First-principles data

rhombohedral Al$_{4}$In$_{3}$P$_{3}$As$_{4}$ (R3m) / PET-OMat-S (machine-learned potential) / C$_{44}$: 30.43 GPa
tetragonal Ga$_{3}$NAs$_{2}$ (I-4m2), same cell size and shape as Al$_{3}$NAs$_{2}$ / r2SCAN / C$_{44}$: 45.86 GPa / Poisson's ratio (Voigt–Reuss–Hill average): 0.312 / aggregate compressional wave velocity V$_{P}$: 5.552 km s⁻¹ / aggregate shear-wave velocity V$_{S}$: 2.900 km s⁻¹ / Debye temperature Θ$_{D}$ from the average sound velocity: 370.6 K
trigonal TiHf$_{2}$C$_{3}$ (P-3m1) / PET-OMAD-S (machine-learned potential) / C$_{44}$: 184.3 GPa
rhombohedral Ti$_{2}$AlCuO$_{6}$ (R3) / MACE-MPA-0 (machine-learned potential) / C$_{44}$: 61.57 GPa / Poisson's ratio (Voigt–Reuss–Hill average): 0.325 / aggregate compressional wave velocity V$_{P}$: 7.906 km s⁻¹ / aggregate shear-wave velocity V$_{S}$: 4.024 km s⁻¹ / Debye temperature Θ$_{D}$ from the average sound velocity: 620.6 K
Zr$_{2}$CAl MAX phase / SevenNet-0 (machine-learned potential) / C$_{44}$: 48.62 GPa / Poisson's ratio (Voigt–Reuss–Hill average): 0.333 / aggregate compressional wave velocity V$_{P}$: 5.890 km s⁻¹ / aggregate shear-wave velocity V$_{S}$: 2.949 km s⁻¹ / Debye temperature Θ$_{D}$ from the average sound velocity: 378.7 K
rhombohedral AlYO$_{3}$ (R32) / MACE-MPA-0+D3(BJ) (machine-learned potential) / C$_{44}$: 73.96 GPa / Poisson's ratio (Voigt–Reuss–Hill average): 0.311 / aggregate compressional wave velocity V$_{P}$: 7.773 km s⁻¹ / aggregate shear-wave velocity V$_{S}$: 4.074 km s⁻¹ / Debye temperature Θ$_{D}$ from the average sound velocity: 600.9 K; vs lab value: AlYO3 (Pnma): longitudinal speed of sound = 8.13 km/s (at room temperature, from the elastic moduli and density); AlYO3 (perovskite structure, Pnma): transverse speed of sound = 4.57 km/s (polycrystal)
tetragonal Ti$_{2}$LaNaO$_{6}$ (P4/mmm), external pressure of 12 GPa / PET-OMAD-S (machine-learned potential) / C$_{44}$: 91.42 GPa
tetragonal SnZrTe (P4/nmm) / LDA / C$_{44}$: 64.12 GPa
trigonal TiZrS$_{2}$Se$_{2}$ (P3m1) / PBE+D3(BJ)-ATM / C$_{44}$: 14.17 GPa / Poisson's ratio (Voigt–Reuss–Hill average): 0.211
WRuGeSi3 (P4mm) / SevenNet-l3i5 (machine-learned potential) / C$_{44}$: 71.19 GPa
tetragonal BeTeO$_{4}$ (I-4) / MACE-MPA-0 (machine-learned potential) / C$_{44}$: 28.47 GPa / Poisson's ratio (Voigt–Reuss–Hill average): 0.209 / aggregate compressional wave velocity V$_{P}$: 3.772 km s⁻¹ / aggregate shear-wave velocity V$_{S}$: 2.289 km s⁻¹ / Debye temperature Θ$_{D}$ from the average sound velocity: 306.7 K
rhombohedral MoWC (R3m) / PET-MAD-S 1.6 (machine-learned potential) / C$_{44}$: 89.35 GPa / Poisson's ratio (Voigt–Reuss–Hill average): 0.341 / aggregate compressional wave velocity V$_{P}$: 5.780 km s⁻¹ / aggregate shear-wave velocity V$_{S}$: 2.840 km s⁻¹ / Debye temperature Θ$_{D}$ from the average sound velocity: 411.7 K
cubic Al (Fm-3m) / PBEsol / C$_{44}$: 38.52 GPa / Poisson's ratio (Voigt–Reuss–Hill average): 0.318 / aggregate compressional wave velocity V$_{P}$: 6.831 km s⁻¹ / aggregate shear-wave velocity V$_{S}$: 3.527 km s⁻¹ / Debye temperature Θ$_{D}$ from the average sound velocity: 464.4 K; vs lab value: C44 = 28 GPa (fcc, single crystal, 300 K, literature measurements), Poisson's ratio = 0.33 (>99.5% pure), longitudinal speed of sound = 6320 m/s (acoustic wave velocities), transverse speed of sound = 3109 m/s (polycrystal), Debye temperature = 428 K (compiled low-temperature limit)
B1 YSe / PBE / C$_{44}$: 12.49 GPa
hexagonal Ga$_{2}$Zn$_{3}$Ag$_{3}$ (P-6m2) / MACE-MPA-0 (machine-learned potential) / C$_{44}$: 20.50 GPa
tetragonal SnTaSr$_{2}$O$_{6}$ (P4/mmm) / MACE-MPA-0 (machine-learned potential) / C$_{44}$: 55.96 GPa / Poisson's ratio (Voigt–Reuss–Hill average): 0.160 / aggregate compressional wave velocity V$_{P}$: 4.848 km s⁻¹ / aggregate shear-wave velocity V$_{S}$: 3.085 km s⁻¹ / Debye temperature Θ$_{D}$ from the average sound velocity: 418.4 K